Calculated properties

ZrNbO4 in No. 123 | r2SCAN | atomic volume 10.6 A^3/atom
Mn3CoCu2Al6 in No. 123, at p = 10 GPa | SevenNet-0 (machine-learned potential) | atomic volume 12.0 A^3/atom
Pd3Ni3GeSi2 in P-6 | PBE | atomic volume 13.1 A^3/atom
delafossite CuAlO2 in No. 166 | PET-OMat-S (machine-learned potential) | atomic volume 10.2 A^3/atom; vs experiment: volume 10.04 Å³/atom (diffraction)
Sn2Ge5Si5 in No. 156, ε_[11-20] = +3%, uniaxial | PBEsol | atomic volume 24.0 A^3/atom
ordered Cs0.5K0.5Cl in No. 166, biaxially strained by -0.5% in the (0001) plane | SevenNet-0+D3(BJ) (machine-learned potential) | atomic volume 36.1 A^3/atom
W4FeNiB4 in C2/m, -1.5% biaxial strain in the (100) plane | MACE-MPA-0 (machine-learned potential) | atomic volume 10.3 A^3/atom
Ruddlesden-Popper Sr2MnO4, ε_[110] = +2%, uniaxial | PET-OMat-S (machine-learned potential) | atomic volume 13.5 A^3/atom; vs experiment: unstrained Sr2MnO4 (I4/mmm): volume 12.80 Å³/atom (diffraction)
LaRh3 in No. 166, ε_[11-20] = +1%, uniaxial | PBEsol | atomic volume 17.6 A^3/atom; vs experiment: unstrained LaRh3 (R-3m): volume 18.06 Å³/atom (diffraction)
Na2BiNbO6 in No. 146 | vdW-DF-C09 | atomic volume 12.8 A^3/atom
diamond (C), biaxially strained by -0.5% in the (001) plane | PBE+D4 | atomic volume 5.6 A^3/atom; vs experiment: unstrained C (Fd-3m): volume 5.67 Å³/atom (303 K, diffraction)
Sr3GaNbO7 in No. 107, biaxially strained by +2% in the (001) plane | MACE-MPA-0 (machine-learned potential) | atomic volume 14.4 A^3/atom
SnSi2 in No. 139 | r2SCAN | atomic volume 19.6 A^3/atom
cubic TaC | RPBE | atomic volume 11.3 A^3/atom; vs experiment: volume 11.04 Å³/atom (diffraction)
NbGa3 in I4/mmm | r2SCAN | atomic volume 15.7 A^3/atom; vs experiment: volume 15.65 Å³/atom (293 K, diffraction)
Ti2Sn3O10 in No. 35 | MACE-MPA-0 (machine-learned potential) | atomic volume 11.8 A^3/atom
AuCuSn2 in Pnnm, +1% uniaxial strain along [001] | PBE | atomic volume 21.7 A^3/atom
CoCu2Sn in No. 187 | r2SCAN (remark: not the ground state; doubtful: the run may have ended in a false, metastable or unconverged electronic or spin state) | atomic volume 16.3 A^3/atom
ZrO2 in Pca21, +2.4% uniaxial strain along [100] | rigid-ion Morse (force field) | atomic volume 11.5 A^3/atom; vs experiment: unstrained ZrO2 (Pca21): volume 11.28 Å³/atom (diffraction)
TiZn2 in No. 227 | PBEsol | atomic volume 14.4 A^3/atom; vs experiment: TiZn2 (P63/mmc): volume 15.19 Å³/atom (diffraction)
ordered Hg0.5Zn0.5S0.5Te0.5 in No. 156 | r2SCAN | atomic volume 27.2 A^3/atom
In4N3F3 in No. 5 | PBEsol | atomic volume 14.0 A^3/atom
PbNi2O3 in Cmmm, at 4 GPa | LDA (remark: doubtful) | atomic volume 12.3 A^3/atom
InN in No. 187, initial space group P-6m2 | LDA | atomic volume 15.0 A^3/atom; vs experiment: InN (P63mc): volume 15.39 Å³/atom (diffraction)